Calculated properties

## MnV<sub>2</sub>O<sub>6</sub> [C2/m, #12]
PBEsol results
theoretical largest spacing between adjacent energy levels near the Fermi level: 0.376 eV
theoretical energy of the lowest unoccupied state relative to the highest occupied state: 0.376 eV
measured: band gap 1.31 eV (powder, diffuse reflectance)

## W4Se5S3 [Cm]
HSE06 results
theoretical largest spacing between adjacent energy levels near the Fermi level: 1.420 eV
theoretical energy of the lowest unoccupied state relative to the highest occupied state: 1.420 eV

## SnGe<sub>2</sub>SeTe<sub>2</sub> [P3m1, #156]
optB88-vdW results
remark: doubtful: the k-points may have missed a band edge, or a crossing of bands
theoretical largest spacing between adjacent energy levels near the Fermi level: 0.682 eV
theoretical energy of the lowest unoccupied state relative to the highest occupied state: 0.682 eV

## α-quartz GeO<sub>2</sub>
HSE06@PBE results
theoretical largest spacing between adjacent energy levels near the Fermi level: 4.864 eV
theoretical energy of the lowest unoccupied state relative to the highest occupied state: 4.864 eV
measured: band gap 6.6 eV (hexagonal, quartz type)